DFT results

When BiAlO3 (R3m) (biaxially strained by -2% in the (0001) plane) is calculated with PBE, the calculated minimum vertical band gap is 2.942 eV.
We ran WC on Cd2SSe (P6_3mc) and found that its calculated minimum vertical band gap is 0.603 eV.
When GeF2 (P2_12_12_1) is calculated with HSE06@PBE, the calculated minimum vertical band gap is 5.590 eV.
We ran GW (G0W0 from PBE) on wurtzite GaP (P63mc) (-1.6% uniaxial strain along [0001]) and found that its calculated minimum vertical band gap is 1.875 eV. Experiment gives GaP (P63mc) a band gap of 2.19 eV (nanostructure, film, 10 K, photoluminescence excitation).
We ran GW (G0W0 from PBE) on thortveitite-type In2Si2O7 and found that its calculated minimum vertical band gap is 4.693 eV.
We ran HSE06@PBE on h-BN (P6_3/mmc) (biaxially strained by +1.5% in the (0001) plane) and found that its calculated minimum vertical band gap is 4.737 eV. Measurements on BN (hexagonal (layered), P63/mmc) find a smallest direct gap of 6.42 eV (film, 300 K, photocurrent excitation spectroscopy).
We ran r2SCAN on Pb3Sn2Se2Te3 (I4mm) (uniaxial strain ∥ [110]: +1.5%) and found that its calculated minimum vertical band gap is 0.369 eV.
We ran LDA (VWN) on Pb2ZrTiO6 (Imm2) and found that its calculated minimum vertical band gap is 2.736 eV.
When Ba2BiTaO6 (Pmm2) (+1.5% biaxial strain in the (100) plane) is calculated with PBE, the calculated minimum vertical band gap is 2.284 eV. In the lab, Ba2BiTaO6 (R-3) shows a band gap of 3.2 eV (film, 40 nm, optical absorption).
When LaScO3 (C2/m) (at 9 GPa) is calculated with LDA, the calculated minimum vertical band gap is 3.761 eV. In experiments on LaScO3 (Pnma) at ambient pressure, the band gap is 6.0 eV (onset of optical conductivity).
We ran PBE on ScLuIn2O6 (I-42m) and found that its calculated minimum vertical band gap is 1.736 eV.
When WS2 (P6_3/mmc) (biaxially strained by +1.5% in the (0001) plane) is calculated with GFN1-xTB (tight binding), the calculated minimum vertical band gap is 1.907 eV. Measurements on unstrained WS2 (P63/mmc) find a smallest direct gap of 1.98 eV (300 K, A exciton transition energy, exciton binding not added).